Pb3SeTe2 (space group I4/mmm)
functional: GW (G0W0@HSE06)
computed minimum direct energy gap: 0.860 eV
50th-percentile optical transition energy: 2.561 eV

RbNbI5Cl (space group P1)
functional: GW (G0W0@r2SCAN)
computed minimum direct energy gap: 1.688 eV

C6H8B2Te4 (space group P-1), pressure: 2 GPa
functional: DSH
computed minimum direct energy gap: 2.360 eV

C2H3AgClN (space group P21/m), pressure: 3 GPa
functional: DSH
computed minimum direct energy gap: 5.815 eV

CsBaI3 (space group Cmcm)
functional: GW (G0W0@r2SCAN)
computed minimum direct energy gap: 6.161 eV

C5FeO5 (space group C2/c)
functional: vdW-DF-cx
computed minimum direct energy gap: 3.686 eV

BeHg4Se5 (space group I-4), ε_biax = +1.6% in the (100) plane
functional: HSE
computed minimum direct energy gap: 0.479 eV

MoSe2 (space group P-6m2)
functional: LDA
computed minimum direct energy gap: 1.497 eV
measured: MoSe2 (2H, P63/mmc): smallest direct gap 1.69 eV (single crystal, 77 K, A exciton series limit, E perpendicular to c, exciton absorption series)

CdZnSe2 (space group P3m1)
functional: GGA-PBEsol
computed minimum direct energy gap: 0.627 eV
measured: CdZnSe2 (alloy, F-43m): band gap 2.1 eV (experimental value quoted from Adachi's 2009 compilation)

SrTiF6 (space group Fm-3m)
functional: LAK
computed minimum direct energy gap: 5.600 eV

Ga3Al2N2P3 (space group Cm)
functional: HSE
computed minimum direct energy gap: 0.927 eV

ZnO (space group R3m), ε_biax = -2% in the (10-10) plane
functional: r²SCAN
computed minimum direct energy gap: 1.152 eV
measured: unstrained ZnO (adamantine, P63mc): band gap 3.3 eV (300 K)

C2N2O6S2 (space group C2/c), pressure: 4.5 GPa
functional: rVV10
remark: doubtful: the cell isn't fully relaxed
computed minimum direct energy gap: 3.609 eV

Hg3WN4 (space group I-42m), +1% uniaxial strain parallel to [001]
functional: HSE
computed minimum direct energy gap: 1.525 eV

HgN2 (space group C2/m)
functional: MN15
computed minimum direct energy gap: 2.579 eV

Ba3GeS4 (space group P4/mmm)
functional: WC
computed minimum direct energy gap: 1.355 eV

SnC2O4 (space group C2/c), -1% biaxial strain in the (001) plane
functional: r2SCAN+rVV10
computed minimum direct energy gap: 2.733 eV

Rb4KNaSb2 (space group P-6m2)
functional: r2SCAN+D4
remark: doubtful: the smearing may have much effect on the result
computed minimum direct energy gap: 0.663 eV

C5H4N2O3Se2 (space group P-1), at 6 GPa
functional: revPBE0
computed minimum direct energy gap: 3.587 eV

antifluorite Rb2O
functional: r²SCAN
computed minimum direct energy gap: 2.475 eV

B5N4P (space group I-4m2)
functional: HSE
computed minimum direct energy gap: 2.405 eV

C7H3F2N (space group P21/m), pressure: 4 GPa
functional: r2SCAN+D3(BJ)
computed minimum direct energy gap: 3.267 eV

tetragonal AgGaS2, ε_biax = +1.6% in the (100) plane
functional: GW (G0W0@HSE06)
computed minimum direct energy gap: 2.532 eV
measured: unstrained AgGaS2 (I-42d): band gap 2.56 eV

C26H8I2F14N2O4 (space group P-1)
functional: evGW0@r2SCAN
computed minimum direct energy gap: 3.777 eV